Computed values

formula & symmetry & system & theory & result & expt. \\
\hline
Cu & #225 & - & PW91 & volume 12 Å³ per atom & volume = 11.60 Å³/atom (diffraction) \\
ordered CdS$_{0.5}$Te$_{0.5}$ & #115 & - & DFT (PBEsol) & shear modulus (Hill average) 14.87 GPa; Young's modulus (Hill average) 40.59 GPa; elastic constant C11 76.84 GPa; elastic constant C12 30.59 GPa; elastic constant C13 43.56 GPa & - \\
C & Fd-3m & +1% biaxial strain in the (001) plane & DFT (PBEsol) & long-wavelength refractive index (mean over directions) 2.429; birefringence (extraordinary less ordinary index) -0.029 & unstrained C (diamond, Fd-3m): refractive index = 2.417 (average index); unstrained C (graphite, P63/mmc): size of the birefringence = 0.5 (single crystal) \\
3C-SiC & #216 & +1.8% shear strain between [001] and [110] & DFT (PBEsol) & hole mass (harmonic mean over directions) 0.512 m_e; energy relative to the unstrained cell 2.550 meV/atom; shear stress 4.387 GPa & unstrained SiC (3C, F-43m): hole mass = 0.45 m_e \\
HfNbN (hafnium niobium nitride) & #129 & - & DFT (LDA) & density of states within about 0.2 eV of the Fermi level 0.472 states/eV per atom & - \\
ordered Sc$_{0.5}$Ga$_{0.5}$N & #156 & - & DFT (PBE) & elastic constant C33 189.6 GPa; elastic constant C44 54.33 GPa; Poisson's ratio (Hill average) 0.329; longitudinal speed of sound in a polycrystal 7.183 km/s; transverse speed of sound in a polycrystal 3.626 km/s; elastic Debye temperature 510.3 K & - \\
ScInAlN$_3$ (scandium indium aluminum nitride) & #156 & - & PW91 & energy of formation -0.9 eV per atom & - \\
CdSnO$_3$ (cadmium tin oxide) & #148 & on the lattice of CdTiO3 & DFT (PBEsol) & mean distance to the nearest neighbour 2.025 Å; mean distance from the Sn site to its 6 nearest neighbours 2.033 Å & - \\